DFT results

Cu3La3Sb4 (#220) by r²SCAN => average volume per atom 24.2 Å3/atom
CsBS2 (#140), NM calculation by r²SCAN => average volume per atom 33.5 Å3/atom
CuY2KS4 (#63) by PBEsol => average volume per atom 21.9 Å3/atom; vs observed: volume = 22.50 Å³/atom (diffraction)
TlLi3O2 (#166) by r²SCANh => average volume per atom 11.7 Å3/atom
AgCs2As (#63) by r²SCAN => average volume per atom 37.0 Å3/atom
L12 trititanium aluminide by PBE => average volume per atom 16.6 Å3/atom; vs observed: Ti3Al (P63/mmc): volume = 16.72 Å³/atom (300 K, diffraction)
BaNiRh3O8 (R-3m) by r²SCAN+U => average volume per atom 15.2 Å3/atom
K3BaCu7S6 (C2/m) by r²SCAN => average volume per atom 21.3 Å3/atom; vs observed: volume = 21.35 Å³/atom (100 K, diffraction)
Ba3Lu4O9 (R32) by PBE => average volume per atom 16.5 Å3/atom; vs observed: Ba3Lu4O9 (R3): volume = 16.24 Å³/atom (diffraction)
PdK2S2 (#71) by HSE06+D3 => average volume per atom 22.6 Å3/atom
SnClF (tin(II) chloride fluoride) (#62) by HSE06+D3 => average volume per atom 22.0 Å3/atom; vs observed: volume = 22.59 Å³/atom (diffraction)
Nb3Zr (#225) by r²SCAN => average volume per atom 19.0 Å3/atom
AsOCl3 (#62) by r²SCAN+D4 => average volume per atom 25.5 Å3/atom
CaHfN2 (R-3m) by HSE06 => average volume per atom 13.0 Å3/atom
TiCl3 (titanium trichloride) (#70) by r²SCAN+U+rVV10 => average volume per atom 24.1 Å3/atom; vs observed: TiCl3 (R-3): volume = 24.04 Å³/atom (diffraction)
CrFe2CuS5 (#14) by r²SCAN => average volume per atom 18.9 Å3/atom
MnVB4 (#191) by r²SCAN => average volume per atom 7.9 Å3/atom
Ge2RuI6 (P2/m) by r²SCAN+rVV10 => average volume per atom 34.7 Å3/atom
Cs2MnRhH6 (C2/m) by r²SCAN => average volume per atom 17.9 Å3/atom
IrNi3Eu2 (#194) by r²SCAN => average volume per atom 16.5 Å3/atom
HfMgTe3 (#70) by r²SCAN+rVV10 => average volume per atom 29.5 Å3/atom
SnBa3N (#123) by PBE => average volume per atom 34.3 Å3/atom
KCo2As2 (I4/mmm) by r²SCAN => average volume per atom 19.1 Å3/atom
ZrK2Se3 (#36) by PBE => average volume per atom 33.6 Å3/atom
Hg2Pb5Br10 (#38) by r²SCAN+rVV10 => average volume per atom 30.6 Å3/atom
half-Heusler LiMgSb (F-43m) by r²SCAN => average volume per atom 24.3 Å3/atom
Cr3O4 (chromium(II,III) oxide) (#2) by HSE06 => average volume per atom 10.8 Å3/atom
PbRhThLi (#216) by r²SCAN => average volume per atom 20.5 Å3/atom
Ru2CuBe3 (P-3m1), no spin by r²SCAN => average volume per atom 10.2 Å3/atom
RuRe2B2 (#194) by r²SCAN => average volume per atom 11.1 Å3/atom
CuPd4Co2Li (#166) by r²SCAN => average volume per atom 13.3 Å3/atom
theta-Al2O3 (C2/m) by PBE => average volume per atom 9.7 Å3/atom; vs observed: volume = 9.37 Å³/atom (diffraction)